Crystal	Symmetry	Functional	Volume [Å³/atom]	measured
KAlMo2O8	P-3m1	MACE-MPA-0 (machine-learned potential)	17.2	-
orthorhombic gallium aluminum arsenide Ga₂AlAs₃	Imm2	r²SCAN	22.8	-
BeZnO2	I-42d	PBE	9.2	-
monoclinic InSb₃Se₃Te₃	Cm	PBE+D3(BJ)	28.5	-
SnPb3	P3m1	WC	40.3	-
MgAgAs-type ScAuSn	-	PET-OMAD-S (machine-learned potential)	22.0	volume = 22.04 Å³/atom (diffraction)
orthorhombic SrH₂	-	r²SCAN	14.9	volume = 14.93 Å³/atom (293 K, diffraction)
Mg3CdSSeTe2	Pmm2	PET-MAD-S 1.6+D3(BJ) (machine-learned potential)	28.8	-
Ta4InTe4Se4	F-43m	r²SCAN	26.4	-
monoclinic AgAsO₂	C2	AM05	16.7	-
rutile GeO₂	P4₂/mnm	PBEsol	9.5	volume = 9.20 Å³/atom (diffraction)
rhombohedral BiSbTe₃	R3m	PBE+rVV10L	33.7	-